Simulation summary

According to PET-OMat-S (machine-learned potential), NaSi5 [P-421m, tetragonal] has an incompressibility of 69 GPa.

At the LDA level, HgTe (mercuric telluride) [F-43m, cubic] shows an incompressibility of 48 GPa. Experimentally, it has a bulk modulus of 43 GPa (zincblende).

According to r²SCAN, α-copper gallium oxide has an incompressibility of 175 GPa. Experiment gives it a bulk modulus of 202 GPa (delafossite, powder).

According to MACE-MPA-0 (machine-learned potential), ordered Ga1.5Al0.5O3 [R3, rhombohedral] has an incompressibility of 211 GPa.

According to EAM (force field), FeCoPd [P3m1, trigonal] has an incompressibility of 165 GPa.

According to PET-MAD-S 1.6 (machine-learned potential), Ga5ScN6 [Cm, monoclinic] has an incompressibility of 177 GPa.

At the PET-OMat-S (machine-learned potential) level, WMo2CrN4 [P3m1, trigonal] shows an incompressibility of 295 GPa.

At the PET-OMat-S (machine-learned potential) level, FeCoNi2 [Cmmm] shows an incompressibility of 178 GPa.

At the PET-OMat-S (machine-learned potential) level, FeCoPdNi [Pmmm, orthorhombic] shows an incompressibility of 179 GPa.

According to GGA-PBE, Nb2S5 [C2/m] has an incompressibility of 27 GPa.

According to GGA-PBE, Ni3Au2Cd3 [Pmmm] has an incompressibility of 118 GPa.

At the PET-OMAD-S (machine-learned potential) level, ordered In0.75Al0.25As [P3m1, trigonal] shows an incompressibility of 56 GPa.